DFT results

## Ag2MgGeSe4 (No. 82), Sn substituting for Ge
the study of a defect (r2SCAN+rVV10, against HSE06's band edges) results
defect formation enthalpy at mid-gap EF under the growth conditions most favourable to the defect: 0.15 eV

## ordered In0.875Al0.125Sb (No. 216), H at an interstitial site
the study of a defect (r2SCAN+rVV10, against HSE06's band edges) results
defect formation enthalpy at mid-gap EF under the growth conditions most favourable to the defect: 1.80 eV

## hcp Y (No. 194), (10-12) surface plane
r2SCAN results
surface energy σ: 1.08 J/m2

## L12 Ni3Ge (No. 221)
r2SCAN results
G-modulus: 99 GPa
modulus of elasticity: 257 GPa

## Ni2O3 (nickel oxide) (No. 167)
r2SCAN results
formation energy from the elements: -1.07 eV/atom
measured: Ni2O3 (phase not stated): formation enthalpy = -490 kJ/mol (298 K)

## Tc2FeGe5 (technetium iron germanide) (No. 118)
r2SCAN results
maximum local magnetic moment: 1.48 μ_B
magnetization: 0.00 T

## ordered Hf0.25Zr0.75O2 (No. 121), Sc at an interstitial site
r2SCAN, against HSE06's band edges results
defect donor level below the conduction band edge: 1.23 eV
acceptor ionization energy ΔEA from the valence band edge: 4.99 eV
deepest defect transition level, from the nearer of the VBM and CBM: 1.74 eV

## CaGe(BO3)2 (R-3)
r2SCAN results
bulk modulus B: 143 GPa

## CuHg2BSe4 (No. 82), Hg self-interstitial
a hydrogen-like model (on r2SCAN's band mass) results
remark: a hydrogen-like estimate
donor level below the CBM (HSE06): 0.00 eV
HSE06-calculated depth ΔE of the deepest defect level from the closer of Ec and Ev: 0.01 eV

## NiPdSi2 (nickel palladium silicide) (No. 11)
r2SCAN results
magnetic moment: 0.00 Bohr magnetons per atom

## Nd3AgSiS7 (No. 173)
r2SCAN+rVV10 results
G-modulus: 39 GPa
modulus of elasticity: 99 GPa

## Ca2Pd9As3 (C2/c), interstitial Cl
r2SCAN results
Cl binding energy (one added atom): 0.00 eV
effective volume of one added chlorine atom: 34.0 Å^3
change in the cell's net magnetic moment due to a single chlorine interstitial: 0.00 μ_B

## Nd3Fe5O12 (Ia-3d)
r2SCAN+U (on a learned potential's structures, which DFT didn't relax again where its forces were small, with any size correction from that potential's own relaxations) results
interstitial H migration barrier along the lowest-energy path: 0.496 eV

## Mg-Ni-In compound MgNiIn4 (No. 63), (112) surface plane, no spin
r2SCAN results
E_vac − EF: 4.05 eV

## Mg3MoO6 (magnesium molybdenum oxide) (No. 148)
r2SCAN results
EST (electron): 0.69 eV
depth of the electron polaron state below the conduction band minimum: 1.66 eV
EST (electron localised on a metal or metalloid): 0.69 eV

## RhGe63 (rhodium germanide) (No. 215)
r2SCAN results
magnetic moment: 0.00 Bohr magnetons per atom

## Sc5Se2 (scandium selenide) (No. 15), (010) surface plane
r2SCAN results
E_vac − EF: 3.44 eV

## MgZr4N5 (magnesium zirconium nitride) (No. 87), (001) surface plane
r2SCAN results
E_vac − EF: 2.02 eV

## LiGa3As2Te2 (No. 115), (001) surface plane
r2SCAN+rVV10 results
E_vac − E_VBM: 3.36 eV

## Bi3AuSe2 (P-3m1)
r2SCAN results
magnetic moment: 0.00 Bohr magnetons per atom

## orthorhombic Li2NiO2
r2SCAN results
ρ_calc: 3.77 g/cm3
decomposition energy (negative if stable): -27 meV per atom
cohesion energy: 4.38 eV/atom

## cubic BP, no spin
r2SCAN results
volume per atom: 11.7 A^3/atom
measured: BP (F-43m): volume = 11.68 Å³/atom (diffraction)

## Ag2AlBO4 (No. 82)
evGW0 from r2SCAN results
lowest direct quasiparticle bandgap at the evGW₀ level: 3.57 eV

## Ti6Ga2O (titanium gallium oxide) (No. 164), (02-21) surface plane
r2SCAN results
E_vac − EF: 4.08 eV

## MoSi2-type Hf2Cu
r2SCAN results
theoretical VBM–CBM gap: 0.00 eV

## Hf4GaN2 (hafnium gallium nitride) (No. 63), (130) surface plane
r2SCAN results
r2SCAN molecular adsorption energy of H2: -0.38 eV

## Ta5B2P (No. 140), (001) surface plane
r2SCAN results
ΔE_H* (r2SCAN): -1.27 eV

## Sr5Bi2O2 (Ima2), (010) surface
r2SCAN results
surface energy σ: 0.62 J/m2

## MgTa2O6 (magnesium tantalum oxide) (No. 60), (010) surface plane
r2SCAN results
surface energy σ: 1.26 J/m2

## BaSr2Br6 (P-31m), (10-11) surface
band alignment in G0W0 (on r2SCAN's bands) results
remark: about 0.6 eV more on a face of like energy
E_vac − E_VBM (G0W0, lowest-energy surface): 9.30 eV
EA (G0W0, most stable surface): 2.03 eV

## Bi3InS6 (bismuth indium sulfide) (No. 11), elements: metals
r2SCAN+rVV10 results
minimum swap energy ΔE_swap over pairs of unlike atoms: -0.11 eV

## TiGe2 (titanium germanide) (No. 180), (0001) surface plane
r2SCAN results
surface energy σ: 1.59 J/m2